DFT results

1. cubic TiS2 (Fd-3m): HSE06 hybrid DFT calculated smallest direct gap 0.235 eV
2. epsilon-InSe: vdW-DF3-opt2 calculated smallest direct gap 0.318 eV [experiment: band gap = 1.31 eV (4 K, near-band-edge photoluminescence peak)]
3. SO3 (P21/c): HSE06+D3(BJ) calculated smallest direct gap 7.851 eV
4. HgMgS₄Zn₂ (R3m, rhombohedral), -2.4% biaxial strain in the (0001) plane: DFT (PBEsol) calculated smallest direct gap 0.845 eV
5. BrCl₅LuNa₃ (P1, triclinic): r2SCAN+D3(BJ)-ATM+SOC calculated smallest direct gap 5.730 eV
6. full-Heusler AlFe₂Nb: vdW-DF calculated smallest direct gap 0.306 eV
7. K3F2Br (Immm), +4.5% uniaxial strain along [100]: DFT (PBEsol) calculated smallest direct gap 4.602 eV
8. CdMgTe₂ (P4̄m2, tetragonal), +2.4% biaxial strain in the (001) plane, other dimensions held: GW (G₀W₀@r2SCAN) calculated smallest direct gap 2.460 eV